We ran rVV10 on GeBiSe3 [R-3] (on the lattice of SiBiSe3) (remark: without LO-TO splitting) and found that its maximum zone-center phonon frequency (no LO-TO splitting) is 294 1/cm.

When Ti₂RhPtGa₂ [P6̄m2] (+1.6% biaxial strain in the (0001) plane) is calculated with SevenNet-l3i5 (machine-learned potential) (remark: without LO-TO splitting), the maximum zone-center phonon frequency (no LO-TO splitting) is 219 1/cm.

We ran r²SCAN+rVV10 on Cu₂CrS₄ [P4̄2m] (-1% biaxial strain in the (001) plane) (remark: without LO-TO splitting) and found that its maximum zone-center phonon frequency (no LO-TO splitting) is 485 1/cm.

When BeZn3S2Se2 [R3m] is calculated with DFT (r2SCAN) (remark: without LO-TO splitting), the maximum zone-center phonon frequency (no LO-TO splitting) is 581 1/cm.

We ran AM05 on RbFeO₆Cl [P312] (remark: without LO-TO splitting) and found that its maximum zone-center phonon frequency (no LO-TO splitting) is 768 1/cm.

We ran PET-OMat-S (machine-learned potential) on Ca5NbO6 [C2/m] (+2.4% uniaxial strain along [100], other dimensions held) (remark: without LO-TO splitting) and found that its maximum zone-center phonon frequency (no LO-TO splitting) is 421 1/cm.

We ran SevenNet-l3i5 (machine-learned potential) on Hf2GaC [R-3m] (-1.5% uniaxial strain along [11-20]) (remark: without LO-TO splitting) and found that its maximum zone-center phonon frequency (no LO-TO splitting) is 505 1/cm.

We ran DFT (r2SCAN) on Al₃BP₃As [Pmm2] (-1% biaxial strain in the (001) plane) (remark: without LO-TO splitting) and found that its maximum zone-center phonon frequency (no LO-TO splitting) is 645 1/cm.

We ran PET-OMat-S (machine-learned potential) on ScCu2In3 [P6/mmm] (remark: without LO-TO splitting) and found that its maximum zone-center phonon frequency (no LO-TO splitting) is 235 1/cm.

We ran HISS on La2FeAlO6 [I4/m] (+1.5% biaxial strain in the (001) plane) (remark: not the ground state; without LO-TO splitting) and found that its maximum zone-center phonon frequency (no LO-TO splitting) is 770 1/cm.

When CCl₂F₂ (dichlorodifluoromethane) [Fdd2] (at 3 GPa) is calculated with rVV10 (remark: without LO-TO splitting), the maximum zone-center phonon frequency (no LO-TO splitting) is 1027 1/cm.

We ran rVV10 on tetradymite (Bi₂Te₂S) (-2% uniaxial strain along [11-20]) (remark: without LO-TO splitting) and found that its maximum zone-center phonon frequency (no LO-TO splitting) is 186 1/cm.

When cubic manganese hexafluorozirconate [Fm3̄m] (+1% biaxial strain in the (001) plane, other dimensions held) is calculated with DFT (PBEsol) (remark: without LO-TO splitting), the maximum zone-center phonon frequency (no LO-TO splitting) is 613 1/cm.

When wurtzite ZnSe [P63mc] (at 4 GPa) is calculated with DFT (PBEsol) (remark: without LO-TO splitting), the maximum zone-center phonon frequency (no LO-TO splitting) is 235 1/cm. Experimentally, ZnSe (zinc blende, F-43m) at ambient pressure has a highest zone-centre phonon of 205 cm⁻¹ (powder, 300 K, Raman scattering).

When NBrCl [P-1] is calculated with rVV10 (remark: without LO-TO splitting), the maximum zone-center phonon frequency (no LO-TO splitting) is 2302 1/cm.

When Hf₂N₂O [C2/m] is calculated with SevenNet-l3i5 (machine-learned potential) (remark: without LO-TO splitting), the maximum zone-center phonon frequency (no LO-TO splitting) is 633 1/cm.

When Sr₄CdHgAs₄ [Cm] (+0.5% biaxial strain in the (001) plane) is calculated with DFT (PBEsol) (remark: without LO-TO splitting), the maximum zone-center phonon frequency (no LO-TO splitting) is 179 1/cm.

We ran r²SCAN+rVV10 on SnMo₂S₅Se [Cm] (-2% biaxial strain in the (001) plane) (remark: without LO-TO splitting) and found that its maximum zone-center phonon frequency (no LO-TO splitting) is 461 1/cm.

When MgPbGeO₄ [Pmc2₁] is calculated with DFT (PBEsol) (remark: without LO-TO splitting), the maximum zone-center phonon frequency (no LO-TO splitting) is 530 1/cm.

When ordered InP₀.₇₅Sb₀.₂₅ [Amm2] is calculated with PET-MAD-S 1.6 (machine-learned potential) (remark: without LO-TO splitting), the maximum zone-center phonon frequency (no LO-TO splitting) is 307 1/cm.

When PdAgO₂ [Pmmm] is calculated with MACE-MPA-0 (machine-learned potential) (remark: without LO-TO splitting), the maximum zone-center phonon frequency (no LO-TO splitting) is 471 1/cm.

We ran DFT (PBEsol) on CuInGe₂O₆ [R3] (remark: without LO-TO splitting) and found that its maximum zone-center phonon frequency (no LO-TO splitting) is 643 1/cm.

We ran DFT (PBEsol) on SrMg₂N₂ [P3̄m1] (remark: without LO-TO splitting) and found that its maximum zone-center phonon frequency (no LO-TO splitting) is 487 1/cm.

When CdCl₂ (cadmium chloride) [P3̄m1] is calculated with r²SCAN+D3(BJ) (remark: without LO-TO splitting), the maximum zone-center phonon frequency (no LO-TO splitting) is 234 1/cm.